With DFT (PBEsol), we obtain for a (010) slab of In$_4$NP$_2$As [Cm] (6.0 Å thick) a conduction band minimum below the vacuum level of 4.4 eV. With WC, we obtain for Ba$_2$In$_2$O$_5$ [C2/m] a calculated maximum gap around the Fermi energy of 1.700 eV and a calculated energy gap between occupied and unoccupied states of 1.700 eV. In experiments on Ba2In2O5 (Ima2), the optical gap is 2.94 eV (at an unstated temperature, by diffuse reflectance spectroscopy, on a polycrystal). With DFT (r2SCAN), we obtain for the (100) surface of CaHfIr [P4/nmm] (6.7 Å film) a DOS near E$_F$ (about ±0.2 eV) of 1.032 states/eV per atom. Calculations on Pt substituting for Au in TiCo4Au [F-43m] (1 in 4) with DFT (PBEsol) yield a substitution energy E$_{sub}$ of -0.7 eV. With hybrid DFT (HSE06), we obtain for the (11-20) surface of CaZrO3 [R3c] (5.6 Å film) a conduction band minimum below the vacuum level of 1.7 eV. With hybrid DFT (HSE06), we obtain for In substituting for Sn in KSn2I5 [Fmmm] (1 in 8) a substitution energy E$_{sub}$ of 0.6 eV. Calculations on a (110) slab of FeCo$_4$Pt$_5$ [Pmmm] (8.6 Å thick) with DFT (PBEsol) yield a work function Φ of 5.3 eV. Calculations on a 2D sheet of HgPtCl$_6$ [C2/m] (1L) with HSE06+D3 yield a calculated smallest direct gap of 2.485 eV. With hybrid DFT (HSE06), we obtain for a neutral phosphorus monovacancy (site 1 of 4) in Ga$_3$Al$_3$P$_4$As$_2$ [P3m1] (vs. pure elements, 48 atoms/cell) (remark: doubtful: it includes the strain energy of another functional's geometry) a formation energy of 3.6 eV. With DFT (r2SCAN), we obtain for a (010) slab of TaSiC$_2$ [Cm] (4.9 Å thick) a surface energy γ of 2.0 J/m². Calculations on MnFe$_9$Co$_2$ [P4/mmm] with DFT (PBEsol) yield a DOS near E$_F$ (about ±0.4 eV) of 0.966 states/eV per atom, a spin polarization near the Fermi level of 18.97 % and a maximum site-projected spin moment of 2.542 Bohr magnetons. With hybrid DFT (HSE06), we obtain for MgCd$_{11}$Zn$_{12}$S$_{18}$Se$_6$ [Cm] a cell length a of 6.963 Å, a length of lattice vector b of 12.06 Å and a lattice parameter c of 26.75 Å. With OFR2, we obtain for Sc$_2$SbAsS$_6$ [Pm] a hole effective mass (harmonic mean over directions) of 0.806 m_0. Calculations on a (010) slab of Ba$_5$SnS$_6$ [C2/m] (6.6 Å thick) with PET-OMat-S (machine-learned potential) yield a surface energy γ of 0.7 J/m². With r2SCAN+D3(BJ), we obtain for MgV$_2$O$_5$ [Cmcm] a maximum site-projected spin moment of 0.777 Bohr magnetons. With DFT (r2SCAN), we obtain for the (111) surface of delta-TiH2 [Fm-3m] (15.2 Å film) a work function Φ of 4.1 eV.